Calculated properties

Task: estimate the HSE result for triclinic CsAuI4O12 (#1).
Answer: theoretical electronic band gap 3.53 eV
Measurements on CsAuI4O12 (C2) find a band gap of 2.6 eV.

Q: What does G0W0@r2SCAN (with r2SCAN's spin-orbit coupling added) give for Li2PtH4 (I4/mmm)?
A: The theoretical spin-orbit-corrected G0W0 minimum direct gap is 3.91 eV and the theoretical difference between the direct and fundamental band gaps (G0W0+SOC) is 0.34 eV.

Q: What does r²SCAN give for tetragonal RhTi2H2 (#139)?
A: The V/N is 10.2 Å³/atom.

Q: What does r²SCAN give for PtAu (R-3m)?
A: The formation energy from the elements is 0.02 eV per atom.

Q: What does r2SCAN, averaged at 300 K give for tetragonal Pb2ZrTiO6 (PZT 50/50) (#107)?
A: The mean hole effective mass mh* is 0.58 m_e.

Q: What does r²SCAN give for tetragonal YLiH2O (#127)?
A: The dω/dP of the highest-frequency Γ-point mode is 12.64 cm⁻¹ per GPa, the Grüneisen constant of the highest-wavenumber vibration at the Brillouin zone centre is 1.02, the pressure shift rate dν/dP of the highest-wavenumber Raman band is 14.59 cm⁻¹ per GPa, the lowest Grüneisen coefficient of Brillouin-zone-centre vibrations with frequencies exceeding 50 cm⁻¹ is -0.46, the B (hydrostatic compression) is 108 GPa and the highest Γ-point phonon frequency without LO–TO splitting is 1334 cm-1.

Task: estimate the r²SCAN result for orthorhombic Sc2GeSi2 (#59).
Answer: magnetization M 0.00 μ_B/atom

Q: What does r²SCAN give for tetragonal K2TeCl4 (#139)?
A: The theoretical electronic band gap is 2.28 eV.

Task: estimate the HSE result for rhombohedral Pt2RbSe3 (#166).
Answer: theoretical electronic band gap 1.68 eV

Task: estimate the HSE result for cubic Na2CsSb (#225).
Answer: theoretical electronic band gap 1.27 eV

Q: What does r²SCAN give for hexagonal Be3SrO4 (#190)?
A: The theoretical lowest direct bandgap is 4.65 eV.

Task: estimate the r²SCAN result for trigonal PaCuCl6 (#162) (no spin).
Answer: formation energy from the elements -1.72 eV per atom

Task: estimate the Boltzmann equation in PET-MAD, on a structure that the potential relaxed and DFT didn't result for orthorhombic InBiO4 (#65) (temperature: 300).
Answer: wave-like tunneling fraction of κL at 300 K from the Boltzmann transport equation with a machine learning potential 1 %, relative contribution of four-phonon processes to the scattering of heat-carrying modes at 300 K, from the Boltzmann transport equation with a machine-learned potential 9 % and thermal-conductivity-weighted median phonon mean free path at 300 K from the BTE with a machine-learning interatomic potential 44.2 nm

Q: What does r2SCAN+rVV10 give for orthorhombic Pb4O3I2 (#21)?
A: The min. optical phonon freq. (Γ point) is 40 cm-1 and the frequency of the highest optical mode at the Γ point (LO–TO splitting included) is 459 cm-1.

Task: estimate the r²SCAN result for monoclinic Ti15Nd14O39S12 (#5).
Answer: V/N 15.2 Å³/atom

Task: estimate the GGA-PBEsol result for monoclinic SnRuCe (#12).
Answer: λ⟨ω²⟩ 48 meV² and logarithmic average phonon frequency ω_log 12.6 meV